DFT results

[HISS] Ta2PtPd [Amm2]: calculated VBM–CBM gap = 0.0 eV
[HSE06+D3] Mg2ZnI6 [C2/m, monoclinic], on the lattice of Mg2CdI6: calculated VBM–CBM gap = 3.4 eV
[r²SCAN] Ge2C [I4_1/amd, tetragonal]: calculated VBM–CBM gap = 0.0 eV
[HSE06] lithium peroxide [P4_2/mnm, tetragonal], at 20 GPa: calculated VBM–CBM gap = 5.8 eV; vs measured: LiO (P63/mmc) at ambient pressure: optical gap 3.0 eV (powder, 295 K, UV/Vis diffuse reflectance)
[PBEsol] AlInGa2N2As2 [Pm], +4.5% biaxial strain in the (001) plane, other dimensions held: calculated VBM–CBM gap = 0.0 eV
[HSE06] PtAu3 [Pm-3m], on the lattice of PtPd3: calculated VBM–CBM gap = 0.0 eV
[RS-DDH] LiPbBr3 [P2_1/m, monoclinic]: calculated VBM–CBM gap = 4.7 eV
[HISS] Y2AgAuTe [P-6m2, hexagonal], at 3 GPa: calculated VBM–CBM gap = 0.0 eV
[evGW0@r2SCAN] CaY2SnO6 [R3, rhombohedral], +3% biaxial strain in the (10-10) plane: calculated VBM–CBM gap = 5.6 eV
[HSE06] Ga4Al2N4SbP [Cm, monoclinic]: calculated VBM–CBM gap = 0.0 eV
[HSE06] Mo3NbN4 [I4/mmm]: calculated VBM–CBM gap = 0.0 eV
[HSE06] Ni2ZnGe [P4/mmm]: calculated VBM–CBM gap = 0.0 eV
[HSE06] Cs2RbKCl3F [Pm, monoclinic]: calculated VBM–CBM gap = 6.2 eV
[r2SCAN+SOC] HfNbSi2As2 [P4mm]: calculated VBM–CBM gap = 0.0 eV
[HSE06] Ru2W3CN4 [P3m1, trigonal], on the lattice of Ti2W3CN4: calculated VBM–CBM gap = 0.0 eV
[r2SCAN+SOC] La3SbBiAs [C2/c, monoclinic], at 0.5 GPa: calculated VBM–CBM gap = 0.0 eV
[HISS] CuAsS2 [Pnma, orthorhombic]: calculated VBM–CBM gap = 1.4 eV
[N12-SX] CdZnGa4O8 [R3m, rhombohedral], on the lattice of CdZnIn4O8: calculated VBM–CBM gap = 2.0 eV
[HLE16] orthorhombic tantalum(V) nitride: calculated VBM–CBM gap = 1.2 eV
[PBE0] CsRb2At3 [P-3m1, trigonal]: calculated VBM–CBM gap = 4.6 eV
[HSE12s] α-magnesium: calculated VBM–CBM gap = 0.0 eV; vs measured: band gap 0 eV (a metal, no gap)
[HSE06] Cs3BrCl2 [Cmcm]: calculated VBM–CBM gap = 5.6 eV
[LDA] wurtzite beryllium oxide [P6_3mc, hexagonal]: calculated VBM–CBM gap = 7.7 eV; vs measured: band gap 10.2 eV (bromellite)
[HSE06] PtRu3 [Pm-3m, cubic]: calculated VBM–CBM gap = 0.0 eV
[HSE03+SOC] PtCuAgZn [P4mm, tetragonal]: calculated VBM–CBM gap = 0.0 eV
[HSE06] Mn3SnN antiperovskite: calculated VBM–CBM gap = 0.0 eV
[r²SCAN] Pd2AgCu3 [P4/mmm, tetragonal]: calculated VBM–CBM gap = 0.0 eV
[r²SCAN] tetragonal silicon disulfide, +3.38% shear strain between [110] and [001]: calculated VBM–CBM gap = 3.5 eV
[HSE06] Zr2AgAl3 [R-3m, rhombohedral]: calculated VBM–CBM gap = 0.0 eV
[HSE06] InSeH [P-1, triclinic]: calculated VBM–CBM gap = 0.0 eV
[sX-LDA] Ga2SeTe2 [Cc, monoclinic], -1.5% biaxial strain in the (010) plane: calculated VBM–CBM gap = 1.6 eV; vs measured: unstrained Ga2SeTe2 (defect zincblende with ordered vacancy planes, F-43m): band gap 1.22 eV (optical transmission and reflectance)
[HSE06] wolframite nickel tungstate (remark: not the ground state): calculated VBM–CBM gap = 3.6 eV; vs measured: band gap 2.97 eV (wolframite)